Compound; Space group; Case; expt.; Functional; Remark; Result
ScAlP₂; P3m1, no. 156; at 2 GPa; -; LDA; -; "mean electronic dielectric constant ε∞ 9.241; polarization-averaged long-wavelength refractive index 3.040"
In₅PAs₄; I-4, no. 82; -2% biaxial strain in the (001) plane; -; r2SCAN0; -; calculated energy gap 1.47 eV
cubic perovskite BaTiO₃; -; -; BaTiO3 (P4mm): formation enthalpy -1660 kJ/mol (298 K, Barin's thermochemical tables); PBEsol; -; formation energy per atom -3.22 eV per atom
ZnSnSb₂; I-42d, no. 122; +1.6% uniaxial strain along [001]; -; BLYP+D3; -; atomic volume 33.3 Å³/atom
Mo₄S₃Se₄Te; Pm, no. 6; -1% uniaxial strain along [010]; -; GFN1-xTB (tight binding); doubtful: it relaxed to a cell whose proportions differ from the given one's by over 8%; calculated energy gap 0.96 eV
Nb₃WO₈; P2/m, no. 10; at 20 GPa; -; MACE-MPA-0 (machine-learned potential); -; atomic volume 11.1 Å³/atom
CuMnSb; I-4m2, no. 119; -4.5% uniaxial strain along [100]; -; PET-OMat-S (machine-learned potential); -; atomic volume 18.7 Å³/atom
rock-salt LiCl; Fm-3m, no. 225; -1% biaxial strain in the (001) plane; unstrained LiCl (rock salt, Fm-3m): band gap 9.4 eV (mostly low-temperature values); HSE06@PBE; -; calculated energy gap 7.83 eV
HfTi₂N₃; I4/mmm, no. 139; +1.5% biaxial strain in the (001) plane; -; PBE; -; "lattice constant a 3.138 Å; unit cell dimension c 13.04 Å; volumetric mass density 8.182 g/cm³; mean distance to the closest neighbouring atom 2.105 Å; shortest center-to-vertex distance in the Hf coordination polyhedron 2.194 Å; distance from hafnium to the furthest atom in its first coordination sphere 2.219 Å"
HFeO₂; P-1, no. 2; at 2 GPa; HFeO2 (goethite, Pnma) at ambient pressure: density 4.37 g/cm³; PBEsol; -; "lattice constant a 3.067 Å; lattice constant b 3.751 Å; unit cell dimension c 6.133 Å; volumetric mass density 4.318 g/cm³; mean distance to the closest neighbouring atom 1.563 Å; shortest center-to-vertex distance in the H coordination polyhedron 1.204 Å"
LiCrRu2; Fm-3m; -; -; PBEsol; -; atomic volume 12.0 Å³/atom
MgGeO₂; P4mm, no. 99; at 1.5 GPa; -; rev-vdW-DF2; -; conduction-band effective mass 0.75 m_0
LuTaO₄; P2₁, no. 4; -; -; HSE06; -; calculated energy gap 4.85 eV
YYbAl₂O₆; P-3m1, no. 164; -; -; SevenNet-0 (machine-learned potential); -; "elastic stiffness constant C44 65.50 GPa; Poisson's ratio (Voigt–Reuss–Hill average) 0.341; longitudinal wave velocity of the polycrystalline aggregate 6.143 km s⁻¹; S-wave velocity of the polycrystalline material 3.015 km s⁻¹; Debye temperature (elastic) 439.2 K"
W2SSe3; P-6m2; -3% uniaxial strain along [11-20]; -; LDA; -; atomic volume 18.5 Å³/atom
TiSiN₂O; Cc, no. 9; -; -; HSEsol; -; calculated smallest valence-to-conduction band gap at the same k-point 3.655 eV